Simulation summary

Task: estimate the DFT (PBE) result for CsCl-type MgRh (Pm-3m, #221).
Answer: electronic density of states near the Fermi level (within about 0.2 eV) 0.628 states/eV per atom, average vF 5.952 10⁵ m/s, G_Hill 58.17 GPa, Hill-averaged Young's modulus 149.7 GPa, single-crystal elastic constant C11 171.5 GPa and single-crystal elastic constant C12 90.04 GPa

Task: estimate the WC result for trigonal SrAlSiH (P3m1, #156) (remark: doubtful: it includes the strain energy of another functional's geometry).
Answer: formation energy per atom -0.5 eV/atom

As measured, PrVO3 (P21/c) has an ordered moment of 1.62 μB (single crystal, for Pr, 10 K, single-crystal neutron diffraction).
Q: What does hybrid DFT (HSE06) give for PrVO3 (Pm-3m)?
A: The maximum local spin moment is 2.131 μ_B.

Task: estimate the DFT (PBE) result for tetragonal Ti2MnRu (P4/mmm, #123).
Answer: lowest zone-centre optic mode frequency (negative when imaginary) 162.1 cm-1

Task: estimate the DFT (r2SCAN) result for Ga3AlNAs3 (Cm) (remark: doubtful).
Answer: electronic density of states near the Fermi level (within about 0.2 eV) 0.027 states/eV per atom

Task: estimate the r²SCAN+D3(BJ) result for trigonal SnW2MoS8 (P3m1, #156) (-1% uniaxial deformation along [11-20]).
Answer: total energy per atom referenced to zero strain 1.273 meV per atom and stress along the uniaxial loading direction (positive for tension) -2.098 GPa

Task: estimate the PET-MAD-S 1.6 (machine-learned potential) result for rhombohedral Ge7SeTe6 (R3, #146).
Answer: volume per atom 27 Å³/atom

Task: estimate the DFT (r2SCAN) result for Ti2TaCo3 (Cm) (-2.4% uniaxial strain along [001], other dimensions held).
Answer: electronic density of states near the Fermi level (within about 0.4 eV) 0.859 states/eV per atom, total energy per atom referenced to zero strain 6.100 meV per atom and stress along the uniaxial loading direction (positive for tension) -6.194 GPa

Q: What does DFT (PBE) give for SnSiO4 (Cmmm)?
A: The lowest zone-centre optic mode frequency (negative when imaginary) is 142.2 cm-1 and the average ε∞ is 4.152.

Q: What does DFT (PBE) give for rhombohedral Ga3BAs4 (R3m, #160) (at the lattice parameters of Ga3BP4) (remark: doubtful: the gap is so narrow that the bands may be crossed or inverted)?
A: The calculated bandgap energy is 0.1 eV.

Task: estimate the PET-OMAD-S (machine-learned potential) result for trigonal Cd4Zn2S3Se3 (P3m1, #156).
Answer: volume per atom 24 Å³/atom

Q: What does DFT (PBE) give for orthorhombic FeCo9 (Amm2, #38) (external pressure of 6 GPa)?
A: The volume per atom is 11 Å³/atom.

Q: What does DFT-LDA give for 3C-SiC (F-43m) (-2.4% uniaxial strain along [001])?
A: The total energy per atom referenced to zero strain is 5.989 meV per atom and the stress along the uniaxial loading direction (positive for tension) is -7.541 GPa.

Q: What does PBE+D3(BJ) give for trigonal BiSbS2 (P3m1, #156) (+1.2% (0001) biaxial strain)?
A: The total energy per atom referenced to zero strain is 1.998 meV per atom and the mean in-plane stress σ∥ (positive = tensile) is 1.073 GPa.

Q: What does PBE+D3(BJ) give for W2Mo2Se7Te (P3m1)?
A: The lowest zone-centre optic mode frequency (negative when imaginary) is 18.87 cm-1.

Task: estimate the LAK result for monoclinic Ag2Ni3Sn2 (Cm, #8) (-3% (010) biaxial strain).
Answer: electronic density of states near the Fermi level (within about 0.2 eV) 0.541 states/eV per atom